{"compound": "ordered Mg0.75Cd0.25Te0.25Se0.75", "space_group": "#8", "method": "HSE06 hybrid DFT", "computed band gap [eV]": 2.81}
{"compound": "SrBeGeO4", "space_group": "#173", "method": "r2SCAN meta-GGA", "density [g/cm³]": 4.34, "energy above competing phases [meV/atom]": 20, "cohesive energy [eV/atom]": 5.59}
{"compound": "BeGe20Si10N40", "space_group": "#6", "method": "DD-r2SCANH with spin-orbit coupling", "computed band gap [eV]": 4.69}
{"compound": "BaNd2Ir2H12Te", "space_group": "#12", "method": "r2SCAN meta-GGA", "remark": "4f levels left out", "computed least direct gap [eV]": 1.96}
{"compound": "Cs3Ca2Br2Cl5", "space_group": "I4/mmm", "method": "r2SCAN+rVV10", "density [g/cm³]": 3.31, "energy above competing phases [meV/atom]": -1, "cohesive energy [eV/atom]": 3.89}
{"compound": "Y2WO6", "space_group": "P212121", "method": "r2SCAN meta-GGA", "magnetic moment [μB per atom]": 0.00}
{"compound": "Sc4Pt12Be", "space_group": "Im-3m", "method": "r2SCAN meta-GGA", "formation energy [eV per atom]": -1.09}
{"compound": "LiTeO3", "space_group": "#146", "system": "antimony-for-tellurium substitution", "method": "the study of a defect (r2SCAN+rVV10, against HSE06's band edges)", "dopant's formation energy in mid-gap [eV]": 0.22}
{"compound": "CsRbBa3RhTa3O13", "space_group": "#63", "method": "r2SCAN+rVV10", "mean surface energy of the equilibrium shape [J/m²]": 0.50, "share of the equilibrium shape on its main form of face [%]": 74, "flatness of the equilibrium shape": 5.23, "elongation of the equilibrium shape": 1.01, "sphericity of the equilibrium shape": 0.59, "formation energy of a 5 nm particle [eV per atom]": -2.836}
{"compound": "wulfenite (PbMoO4)", "space_group": "#88", "method": "r2SCAN+rVV10", "volume [Å³ per atom]": 14.7, "lab value": "volume 14.88 Å³/atom (diffraction)"}
{"compound": "Sc5Hf2Ta3Os10(112) surface", "space_group": "#139", "method": "r2SCAN meta-GGA", "work function [eV]": 3.63}
{"compound": "PtCu", "space_group": "P-6m2", "method": "r2SCAN meta-GGA", "surface energy of the lowest termination of the easiest face [J/m²]": 1.21, "work function of the lowest termination of the easiest face [eV]": 5.69}